{"formula": "alpha-CV2", "observed": "volume = 10.99 Å³/atom (diffraction)", "xc": "rev-vdW-DF2", "mean atomic volume [A^3/atom]": 10.8}
{"formula": "Gd-Ag compound GdAg2", "sg": "I4/mmm", "observed": "volume = 21.84 Å³/atom (diffraction)", "xc": "HSE06 hybrid DFT", "mean atomic volume [A^3/atom]": 22.2}